DFT results

At the HSE06 level, scandium aluminum nitride (ScAlN2) (R-3m, #166) shows a computed energy band gap of 1.95 eV.
At the HSE06@PBE level, a 2D sheet of Mo2 S5 Se3 W2 (Cm, #8) (layer count 1) (remark: doubtful) shows an electron affinity χ of 3.43 eV.
According to LDA, a (1 0 1)-oriented surface of ThCr2Si2-type SrCo2P2 (7.1 Å thick) has a work function of 4.42 eV.
At the PBEsol level, B20 PtAl (P213, #198) shows a formation energy of -1.06 eV/atom. As measured, it has a formation enthalpy of -47.95 kcal/mol, or -1.04 eV/atom (298 K).
According to PET-OMat-S (machine-learned potential), Cd (I4/mmm, #139) has an atomic volume of 23.2 Å³ per atom. When Cd (P63/mmc) is measured, the volume is 21.59 Å³/atom (diffraction).
According to HSE06@PBE, F6 Si1 Tl2 (Fm-3m, #225) has a computed largest gap near E_F of 6.057 eV and a computed E_gap (HOMO-LUMO) of 6.057 eV.
According to PET-MAD-S 1.6 (machine-learned potential), a (1 1 0)-oriented surface of Hg2 Se1 Te1 (Pmc21, #26) (7.8 Å thick) has an E_surf of 0.16 J/m^2.
According to rigid-ion Morse (force field), SrCa3O4 (C2/m) has a Hill shear modulus of 57.94 GPa and a modulus of elasticity (Hill average) of 146.9 GPa.